Simulation summary

## Pb2SeTe (R-3m)
PBE results
calculated band gap: 0.6 eV
expt.: PbSe0.5Te0.5 (alloy, Fm-3m): band gap = 0.3 eV (300 K, optical gap)

## indium aluminum antimonide (InAlSb2) (P-4m2), neutral antisite aluminum on the indium sublattice, 32-atom supercell, referenced to the pure elements
LDA results
remark: doubtful: it includes the strain energy of another functional's geometry
formation energy: -0.1 eV

## hafnium titanium silicide (HfTiSi4) (Amm2)
PBEsol results
volume: 15 Å³ per atom

## hafnium titanium nitride (HfTiN) (Cmmm), (010) surface plane, 11.2 Å thick
SevenNet-l3i5 (machine-learned potential) results
surface energy: 1.6 J/m²

## In8AlGaP6As4 (P1)
PBE results
density: 4.723 g/cm³
mean distance to the nearest neighbour: 2.532 Å
lattice constant a: 7.302 Å
lattice constant b: 8.408 Å
lattice constant c: 9.412 Å
mean distance from Ga to its 4 nearest neighbours: 2.478 Å

## α-Ga2O3 (R-3c)
MACE-MPA-0+D3(BJ) (machine-learned potential) results
formation energy: -2.1 eV per atom
expt.: Ga2O3 (β, monoclinic, C2/m): formation enthalpy = -1089.1 kJ/mol

## AsSb3STe2Se3 (Cm), Ge substituting for Sb (next to 2 S, 2 Se and 1 Te), 1 in 9
PBEsol results
substitution energy: 0.3 eV

## yttrium aluminum oxide (YAlO3) (R-3c)
PBEsol results
lattice constant a: 5.257 Å
lattice constant c: 12.60 Å
density: 5.417 g/cm³
mean distance to the nearest neighbour: 1.956 Å
mean distance from Y to its 3 nearest neighbours: 2.230 Å
expt.: YAlO3 (Pnma): density = 5.37 g/cm³ (298 K, Ce-activated)

## B20 PtAl (P213), (110) surface plane, 10.4 Å thick
PBEsol results
density of states within about 0.2 eV of the Fermi level: 0.366 states/eV per atom

## ZnGeN2 (R3m), (11-20) surface, 8.1 Å film
PET-OMat-S+D3(BJ) (machine-learned potential) results
surface energy: 1.5 J/m²

## GaAl5As6 (C2/m)
PBE+D4 results
density of states within about 0.4 eV of the Fermi level: 0.277 states/eV per atom

## CsCl-type CsBr (Pm-3m), (110) surface plane, 15.0 Å thick
PBEsol results
electron affinity: 1.3 eV